Computed values

formula; space group; system; theory; remark; result; lab value
In2O3; Pbcn; (010) surface, 5.5 Å film; PBEsol; -; EA 5.7 eV; In2O3 (Ia-3): electron affinity = 4.5 eV
Sn3SiO8; Immm; -; r2SCAN; -; hole conductivity effective mass (directional harmonic mean) 1.412 m_e; -
ZrSnO4; I41/a; -; r2SCAN; -; cell volume per atom 11 Å³ per atom; -
TiNbSi2; Immm; (010) surface, 4.5 Å film; PBE; -; DOS within ~0.2 eV of E_F 0.603 states/eV per atom; -
chalcopyrite AgAlSe2; -; -; PBEsol; -; enthalpy of formation -0.6 eV per atom; -
WSSe; Cm; isolated sheet, 2 layers; LDA; doubtful; EA 4.3 eV; -
Ga4P3N; P-43m; -; PBEsol+D3(BJ); doubtful; DOS within ~0.4 eV of E_F 0.045 states/eV per atom; -
NiCu4; C2/m; (001) surface, 10.9 Å film; r2SCAN+rVV10; -; DOS within ~0.2 eV of E_F 0.466 states/eV per atom; -
InGaBP3; P3m1; (11-20) face, 3.7 Å film; HSEsol; -; ionisation energy 6.0 eV; -
ST12 Ge; -; -; GFN1-xTB (tight binding); -; cell volume per atom 22 Å³ per atom; volume = 20.45 Å³/atom (diffraction)
Zr4CAs4; I4/mmm; (100) face, 7.0 Å film; PBEsol; -; workfunction 4.2 eV; -
In2Te3; R-3m; isolated sheet, 1 layer; PBE+D3(BJ); -; workfunction 5.3 eV; -
InGaAlAs3; Imm2; (100) face, 6.2 Å film; PET-OMAD-S (machine-learned potential); -; E_surf 0.7 J/m2; -
Ru2P; Fm-3m; (111) face, 12.7 Å film; vdW-DF; -; DOS within ~0.2 eV of E_F 1.300 states/eV per atom; -
NbNi2Al; Fm-3m; -; PBEsol; -; DOS within ~0.4 eV of E_F 0.689 states/eV per atom; -
HfSSe; P2/m; neutral native Hf interstitial, 24-atom cell, from the pure elements; LAK; doubtful: it includes the strain energy of another functional's geometry; defect formation energy 0.2 eV; -